compound; symmetry; case; theory; remark; volume [Å³ per atom]; experiment
monoclinic AlIn2PTe3; Cm, #8; -; HSE; -; 31.1; -
cubic AlIrHfMg; F-43m, #216; -; vdW-DF3-opt1; -; 16.2; -
CoFeSb; P4/nmm; -; HSE; -; 16.1; -
hexagonal Pt2Ir3La; P6/mmm, #191; -; r²SCAN; -; 18.1; -
Na2BeGeS4; I-4; -; GGA-PBEsol; -; 20.4; -
rhombohedral ordered In0.6Al0.4P0.4As0.6; R3m, #160; -; HSE; -; 25.1; -
bcc SF6; Im-3m, #229; -; HSE06+D3; doubtful: two programs disagree under rev-vdW-DF2; 13.7; SF6 (C2/m): volume = 12.64 Å³/atom (diffraction)
trigonal Sn3S2Se2Te2; P3m1, #156; -; LDA; -; 25.2; -
orthorhombic CdPbS2; Pmn2_1, #31; under 1 GPa pressure; MACE-MPA-0 (machine-learned potential); -; 24.1; -
LiNbO3-type PbNiO3; -; -; r²SCAN; doubtful: the cells may be in different spin or electronic states, so their differences needn't come from the stated change; 11.0; -
MgAlGaO4; Imma; -; PET-OMAD-S (machine-learned potential); -; 9.7; -
monoclinic PbCa2Br6; C2/m, #12; (001) in-plane biaxial strain of +2.4%; r2SCAN+D3(BJ); -; 34.5; -